{"formula": "Au1 Cl4 K1", "sg": "P2_1/c", "case": "+0.8% uniaxial strain along [010]", "xc": "r²SCAN", "volume [Å³/atom]": 28, "measured": "unstrained Au1 Cl4 K1 (P21/c): volume = 27.61 Å³/atom (diffraction)"}
{"formula": "ordered Hg0.4Cd0.6S0.8Te0.2", "sg": "R3m", "case": "+0.75% biaxial strain in the (10-10) plane", "xc": "Stillinger-Weber (force field)", "energy relative to the unstrained cell [meV/atom]": 0.983, "mean in-plane stress, positive in tension [GPa]": 0.791}
{"formula": "BeAs2", "sg": "C2/c", "case": "+1.6% biaxial strain in the (001) plane", "xc": "HSE06", "lattice constant a [Å]": 10.82, "lattice constant b [Å]": 10.82, "lattice constant c [Å]": 8.285, "density [g/cm³]": 4.601, "mean distance to the nearest neighbour [Å]": 2.244, "shortest distance from As to its first shell of neighbours [Å]": 2.216}
{"formula": "Ca1 I6 K2 Pb1", "sg": "Fm-3m", "case": "on the lattice of K2CaPbBr6", "xc": "PBEsol+D3(BJ)", "electron effective mass [m_e]": 0.28}
{"formula": "C4H7I2NS2", "sg": "Cc", "case": "at 2.5 GPa", "xc": "HSE06+D3(BJ)", "calculated smallest direct gap [eV]": 3.356}
{"formula": "Lu5 O1 Se4", "sg": "I4/mmm", "xc": "SevenNet-l3i5 (machine-learned potential)", "remark": "without LO-TO splitting", "highest zone-center phonon [cm-1]": 518}
{"formula": "ordered ZrMo1.5W0.5O8", "sg": "P1", "xc": "PET-OMAD-S (machine-learned potential)", "volume [Å³/atom]": 13}
{"formula": "Al5 As3 N1 P1", "sg": "R3m", "xc": "PET-MAD-S 1.6 (machine-learned potential)", "lowest optical phonon at the zone centre (negative if imaginary) [cm⁻¹]": 59.07}
{"formula": "LiMgPdPb", "sg": "F-43m", "xc": "r²SCAN", "remark": "without LO-TO splitting", "highest zone-center phonon [cm-1]": 315}
{"formula": "Mn2Zr2CSi2", "sg": "I4/mmm", "xc": "PBEsol", "density of states within about 0.2 eV of the Fermi level [states/eV per atom]": 0.622, "spin polarisation near the Fermi level [%]": -16.77, "shear modulus (Hill average) [GPa]": 118.9, "Young's modulus (Hill average) [GPa]": 295.8, "elastic constant C11 [GPa]": 389.1, "elastic constant C12 [GPa]": 137.6}
{"formula": "La1 Ni1 Rh1 Sn2", "sg": "P4/nmm", "xc": "TM", "density of states within about 0.2 eV of the Fermi level [states/eV per atom]": 0.513}
{"formula": "Cl6 Fe1 K1 La1", "sg": "P312", "xc": "HSE06", "magnetic moment [μB/atom]": 0.4}